DFT results

Within PBEsol, L12 AlCu3 (1 1 1) (t_film = 6.4 Å) (remark: doubtful) is found to have an average DOS within approximately ±0.2 eV of the Fermi level of 0.522 states/eV per atom.
Within PBEsol, Hf2TiSiO8 (Imm2) is found to have a volume of 11 Å3/atom.
The point defect C(i)^{0} in rock-salt HfN (Fm-3m) (cell size N_atoms = 32) was studied in PBE, where its average DOS within approximately ±0.4 eV of the Fermi level equals 0.278 states/eV per atom.
FeCoNi (I4mm) was studied in PBE, where its total magnetic moment per atom equals 1.6 μ_B/atom. In the lab, Fe0.3333Co0.3333Ni0.3333 (alloy, Fm-3m) shows a saturation moment per atom of 1.7 μB (5 K, SQUID magnetometry).